First-principles data

formula, space group, case, lab value, method, remark, result
Ti₂AlC, #166, -1% biaxial strain parallel to (112̄0), -, DFT-r2SCAN, -, cell volume per atom 14 Å^3/atom
Ta₂NbW₃, #123, -, -, r2SCAN+SOC, -, density of states within about 0.4 eV of the Fermi energy 0.738 states/eV per atom
Cd₂Be₂S₃Se, #160, under uniaxial strain of -1.5% in the [11̄00] direction, -, DFT-r2SCAN, without LO-TO splitting, highest-frequency Γ mode without LO–TO splitting 615 cm-1
Nb4Se5STe2, P1, -, -, rVV10, -, formation enthalpy -0.7 eV atom⁻¹
GaAl₂BAs₄, #6, -, -, DFT-r2SCAN, doubtful, static dielectric constant κ 11
Ca₆HfSe₈, #225, -, -, DFT (LDA), -, formation enthalpy -1.9 eV atom⁻¹
Mg₂EuAs₂, #164, -0.5% biaxial strain parallel to (0001), -, DFT-PBEsol, without LO-TO splitting, highest-frequency Γ mode without LO–TO splitting 277 cm-1
Hf₂GeAs₃, #115, -, -, MACE-MPA-0 (machine-learned potential), -, cell volume per atom 19 Å^3/atom
wurtzite CdO, -, "+2% uniaxial deformation along [11̄00], cell otherwise fixed", -, vdW-DF, -, strain energy per atom 2.523 meV/atom; σ_uniaxial (tensile > 0) 2.323 GPa
Hf₃Sc₂Zn, #123, -, -, DFT-PBEsol, -, formation enthalpy 0.0 eV atom⁻¹
KIn₂ClBr₂, #139, -, -, PET-MAD-S 1.6 (machine-learned potential), -, cell volume per atom 35 Å^3/atom
Pt3VSe2Te6, P3m1, -, -, r2SCAN+rVV10, -, formation enthalpy -0.1 eV atom⁻¹
antiperovskite Sc₃InN, -, under uniaxial strain of -3.6% in the [110] direction, -, HISS, -, density of states within about 0.2 eV of the Fermi energy 0.402 states/eV per atom; strain energy per atom 17.85 meV/atom; σ_uniaxial (tensile > 0) -9.326 GPa
KAgF₂, #194, +3% biaxial strain parallel to (112̄0), -, DFT-r2SCAN, -, one-third of the trace of the high-frequency dielectric tensor 2.546; polarization-averaged long-wavelength refractive index 1.595
AgAlO2, Pna21, -1.2% biaxial strain in the (001) plane, -, DFT (LDA), -, calculated direct band gap 0.993 eV
Ca2PdH4, I4/mmm, -, -, DFT-PBEsol, without LO-TO splitting, highest-frequency Γ mode without LO–TO splitting 1770 cm-1
MgHgZn₂Te₄, #156, -, -, BEEF-vdW, without LO-TO splitting, highest-frequency Γ mode without LO–TO splitting 261 cm-1
RbIrF₆, #166, -, -, DFT-r2SCAN, without LO-TO splitting, highest-frequency Γ mode without LO–TO splitting 662 cm-1
YPd₆Zn, #123, -, -, MACE-MPA-0 (machine-learned potential), -, Hill shear modulus 36.48 GPa; polycrystalline Young's modulus (Hill) 99.37 GPa; stiffness matrix element C11 155.6 GPa; stiffness matrix element C12 97.85 GPa; stiffness matrix element C13 108.7 GPa; stiffness matrix element C33 138.3 GPa
ZnTe, #216, -, "thermal conductivity 0.18 W/(cm K) (cubic, 300 K)", PET-MAD-S 1.6 (machine-learned potential), -, "mean κ_lat (T = 300 K) 28.34 W/mK; isotopically pure lattice thermal conductivity κ_pure at 300 K, averaged over x, y and z 29.76 W/mK"
Li₇TaO₆, #146, under uniaxial strain of -2.4% in the [0001] direction, -, GW (G0W0 from PBE), -, calculated bandgap energy 6.6 eV
MgP₂O₆, #12, using the MgAs₂O₆ cell parameters, unstrained MgP2O6 (amorphous): refractive index 1.4974 (at 546.1 nm), DFT-PBEsol, -, lowest Γ-point phonon frequency excluding acoustic modes (imaginary reported as negative) -414.6 cm-1; one-third of the trace of the high-frequency dielectric tensor 2.853; polarization-averaged long-wavelength refractive index 1.689
CuCN, #183, using the AuCN cell parameters, -, HSE06+D3, -, lowest Γ-point phonon frequency excluding acoustic modes (imaginary reported as negative) 224.8 cm-1
Na₂LiGaI₄, #139, -, -, DFT-HSE06, -, calculated bandgap energy 2.7 eV
Zr₄ZnAg₃In₄, #44, -, -, PET-MAD-S 1.6 (machine-learned potential), -, Hill shear modulus 44.67 GPa; polycrystalline Young's modulus (Hill) 114.8 GPa; highest zone-center phonon frequency of the computed cell 199.2 cm-1; ΔH_mix relative to ZrAgIn (P63/mmc) and ZrZnIn (P63/mmc) 6.716 meV/atom; isotropic Poisson ratio (VRH) 0.285; isotropic aggregate V_P 4.222 km s⁻¹
CuPS₃, #136, -, -, PET-MAD-S 1.6 (machine-learned potential), -, cell volume per atom 21 Å^3/atom
MnCoRuSn, #47, -, -, DFT-HSE06, -, total magnetic moment per atom 1.3 μB/atom
TaNiGa, #216, -1% biaxial strain parallel to (001), -, MS-PBEl, -, cell volume per atom 15 Å^3/atom
BaLu₂Ag₃, #123, -, -, DFT-r2SCAN, -, calculated bandgap energy 0.0 eV
scheelite SrWO₄, -, -, "thermal conductivity 3 W/(m K) (single crystal, 298 K), thermal conductivity 3.133 W/(m K) (in the basal plane, 303.15 K, laser flash diffusivity with DSC specific heat), thermal conductivity 2.95 W/(m K) (along c, at 303 K, by the laser flash method, on a single crystal)", PET-MAD-S 1.6 (machine-learned potential), -, "mean κ_lat (T = 300 K) 3.042 W/mK; phonon thermal conductivity κ_ph in the plane normal to c at 300 K 3.267 W/mK; lattice thermal conductivity κ_L along c at 300 K 2.592 W/mK; isotopically pure lattice thermal conductivity κ_pure at 300 K, averaged over x, y and z 3.060 W/mK"
RbGaGe, #194, -, -, DFT-HSE06, -, formation enthalpy -0.2 eV atom⁻¹
Cd₂Zn₃S₄Se, #119, -, -, vdW-DF2, -, cell volume per atom 25 Å^3/atom